Computed values

Compound & Space group & Theory & Volume [Å³/atom] & experiment \\
\hline
YSc2In3N6 & C2/m & DFT-PBEsol & 12.4 & - \\
SnGe5 & P3m1 & DFT-PBE & 26.0 & - \\
Ca$_{2}$PbTiO$_{6}$ & I4/m & DFT-PBEsol & 12.4 & - \\
Hf$_{2}$ZrTiO$_{8}$ & P2 & DFT-PBE & 13.6 & - \\
In$_{4}$Al$_{4}$S$_{3}$Se$_{5}$ & Pm & r2SCAN+rVV10 & 26.1 & - \\
IrPtCo$_{2}$Ni$_{4}$Si$_{8}$ & Cm & MACE-MPA-0 (machine-learned potential) & 12.7 & - \\
AuBe & P2$_{1}$3 & DFT-PBEsol & 12.8 & volume 12.71 Å³/atom (diffraction) \\
LaRhGe$_{3}$ & I4mm & PET-OMat-S (machine-learned potential) & 20.3 & - \\